DFT results

* BaAlSi5O2N7 in #1: DFT-r2SCAN volume 12 Å³ per atom
* silver manganese selenide AgMnSe2 in #122: r2SCAN+rVV10 volume 25 Å³ per atom
* tantalum fluoride TaF3 in #189: r2SCAN+rVV10 volume 14 Å³ per atom
* gallium tungsten chloride GaWCl8 in #63: r2SCAN+U+rVV10 volume 26 Å³ per atom
* RbCoO2 in Pnma: r2SCAN+U volume 17 Å³ per atom
* CrO2 in I-42d: r2SCAN+U volume 17 Å³ per atom; vs lab value: CrO2 (P42/mnm): volume 9.50 Å³/atom (diffraction)
* intermetallic NaAg2 in #227: DFT-PBE volume 21 Å³ per atom; vs lab value: volume 20.72 Å³/atom (diffraction)
* lanthanum iron oxide La4Fe3O12 in #148: DFT-r2SCAN volume 12 Å³ per atom